First-principles data

When CdHgZn₆Te₈ (space group Cm) (+1.5% uniaxial strain along [010]) is calculated with DFT-HSE06, the calculated smallest direct gap is 1.471 eV.
We ran HSE06+D3(BJ) on C₁₂Cl₈N₄O₂ (space group C2/m) and found that its calculated smallest direct gap is 2.059 eV and its hole mass (harmonic mean over directions) is 2.072 m_e.
When BaPbAl₄S₈ (space group P422) (+3% biaxial strain in the (100) plane, other dimensions held) is calculated with DFT-HSE06, the calculated smallest direct gap is 4.002 eV, the energy relative to the unstrained cell is 12.95 meV/atom and the mean in-plane stress, positive in tension is 2.657 GPa.
We ran DFT-r2SCAN on Lu₃CuO₆ (space group P-1) (+3% uniaxial strain along [010]) and found that its calculated smallest direct gap is 0.914 eV.
When Cd₃HgS₂Te₂ (space group R3m) is calculated with DFT-HSE06, the calculated smallest direct gap is 0.490 eV and the hole mass (harmonic mean over directions) is 0.191 m_e.
When orthorhombic ZnSiN2 (space group Pna21) (+1.5% shear strain between [001] and [100]) is calculated with HSEsol, the calculated smallest direct gap is 5.111 eV.
When Sr3MoO6 (space group C2/m) (at 20 GPa) is calculated with mBEEF, the calculated smallest direct gap is 3.234 eV.
We ran evGW@r2SCAN on cubic strontium titanate and found that its calculated smallest direct gap is 4.653 eV. Experimentally, SrTiO3 (Pm-3m) has a smallest direct gap of 3.85 eV (spectroscopic ellipsometry at room temperature).